Simulation summary

## C24H32N6O2S4 in P-1
r2SCAN+rVV10 results
electrons per atom (filled shells, N 2p): 3.1
band centre from the valence band top (filled shells, N 2p): -5.16 eV
electrons per atom (filled shells, S 3p): 4.1
band centre from the valence band top (filled shells, S 3p): -2.18 eV

## Na2TlPuBr8 in P2/m
r2SCAN+U results
computed least direct gap: 0.79 eV
computed band gap with spin-orbit coupling: 0.37 eV

## Hf2Rh5AlB2 in P4/mbm
r2SCAN results
absorption of a small sphere in water (400 to 700 nm): 14 μm²/μm³
absorption of a small sphere in water (700 to 1350 nm): 4.5 μm²/μm³

## Ce4AsTe3 in I4/mmm
r2SCAN+rVV10 results
magnetisation: 0.005 T
spin polarisation at Fermi level: -2 %

## Heusler YCu2In in Fm-3m
r2SCAN results
mean Bader charge (Y): 1.57 e
mean Bader charge (Cu): -0.66 e
mean Bader charge (In): -0.25 e

## CsTl2CuBr5 in I422
r2SCAN+U+rVV10 results
formation energy: -1.04 eV per atom

## Y4ZnIn in P4/mmm
r2SCAN results
states at the Fermi level: 0.62 per eV per atom

## Ti3Mn2Co in P4/mmm
r2SCAN results
mean Bader basin volume (Ti): 10.0 Å³
mean Bader basin volume (Mn): 16.4 Å³
mean Bader basin volume (Co): 16.6 Å³

## PaP2O6F2 in P-3m1
r2SCAN+rVV10 results
formation energy: -2.99 eV per atom

## CuS2 in Pnnm
r2SCAN results
absorption of a small sphere in water (400 to 700 nm): 22 μm²/μm³
absorption of a small sphere in water (700 to 1350 nm): 19 μm²/μm³

## Ca3Sn2 in P4_32_12
r2SCAN results
mean Bader basin volume (Ca): 16.7 Å³
mean Bader basin volume (Sn): 50.6 Å³

## C12H16O5 in P-1
r2SCAN+rVV10 results
energy above hull: 338 meV/atom
cohesive energy: 4.57 eV/atom
density: 1.41 g/cm³

## Ir2PdZn9 in P4/mmm
r2SCAN results
volume: 13.7 Å³ per atom

## CaCu4P2 in P4_2/mnm
r2SCAN results
electrons per atom (filled shells, Cu 3d): 9.8
band centre from the Fermi level (filled shells, Cu 3d): -3.49 eV
electrons per atom (filled shells, P 3p): 4.5
band centre from the Fermi level (filled shells, P 3p): -4.09 eV

## Zr5SnSb2 in I4/mcm
r2SCAN results
wavelength (dip in reflectance): 440 nm
reflectance (dip in reflectance): 40 %

## Ni2Sb in P4/nmm
r2SCAN results
nearest neighbours (Ni–Ni): 2.54 Å
nearest neighbours (Ni–Sb): 2.55 Å

## YAuZn3 in Cmcm
r2SCAN results
nearest neighbours (Zn–Zn): 2.52 Å
nearest neighbours (Au–Zn): 2.53 Å
nearest neighbours (Y–Au): 3.07 Å

## AgCuTiSe3 in P2_1/m
HSE06 results
computed band gap: 0.73 eV

## Co3Pd3Pt2 in Cmmm
r2SCAN results
elastic constant (C44): 128 GPa
elastic constant (C55): 119 GPa
elastic constant (C66): 99.4 GPa

## ordered NiSb0.75As0.25 in P-6m2
r2SCAN results
absorption of a small sphere in water (400 to 700 nm): 20 μm²/μm³
absorption of a small sphere in water (700 to 1350 nm): 4.5 μm²/μm³

## Ag2CuRhF6 in P21/c
r2SCAN results
electron mass (normal to the ab plane): 0.49 m_e
electron mass (along a): 0.50 m_e
electron mass (along b): 0.50 m_e

## C8H6N3NaO2 in C2/c
r2SCAN+rVV10 results
mean Bader charge (Na): 0.90 e
mean Bader charge (C): 0.36 e
mean Bader charge (O): -1.32 e
mean Bader charge (N): -0.53 e
mean Bader charge (H): 0.08 e

## ordered YIn0.75Al0.25 in P4/mmm
r2SCAN results
formation energy: -0.56 eV per atom

## Zr2Co3Ni4 in Fmmm
r2SCAN results
site moments (Zr): -0.17 μB
site moments (Ni): 0.16 μB

## altaite (PbTe)
r2SCAN+rVV10 results
elastic constant (C11): 125 GPa
elastic constant (C12): 4.7 GPa
elastic constant (C44): 15.3 GPa
experimental value: C11 125.8 GPa (10 K, measured by Houston et al.), C12 7.7 GPa (single crystal, 298 K, adiabatic), C44 13.43 GPa (single crystal, 303.2 K)

## Y2NbPt4Ge3 in P-4m2
r2SCAN results
electrons per atom (filled shells, Y 4d): 2.0
band centre from the Fermi level (filled shells, Y 4d): -2.64 eV
electrons per atom (filled shells, Nb 4d): 4.3
band centre from the Fermi level (filled shells, Nb 4d): -2.77 eV
electrons per atom (filled shells, Pt 5d): 8.9
band centre from the Fermi level (filled shells, Pt 5d): -4.20 eV

## Ca2CrReO6 in P21/c
r2SCAN+U results
volume: 11.2 Å³ per atom

## ordered YSe0.25S0.75 in P6_3/mmc
r2SCAN results
volume: 21.9 Å³ per atom

## NiIr8 in I4/mmm
r2SCAN results
interband ε2 (3 eV): 19
interband ε2 (5 eV): 6.4

## BaBi2F8 in C2/m
r2SCAN shifted to the HSE06 gap + SOC results
onset of direct absorption at 1 per μm: 5.07 eV
computed onset above band gap: 0.09 eV
onset of direct absorption at 10 per μm: 5.39 eV
direct absorption at 589 nm: 0.00 per μm
efficiency of an ideal solar cell 0.5 μm thick by direct absorption: 0.0 %

## CsPbInBr6 in P312
r2SCAN+rVV10 results
volume: 41.0 Å³ per atom

## ordered TcSe0.5S1.5 in P-1
HSE06 results
computed band gap: 1.32 eV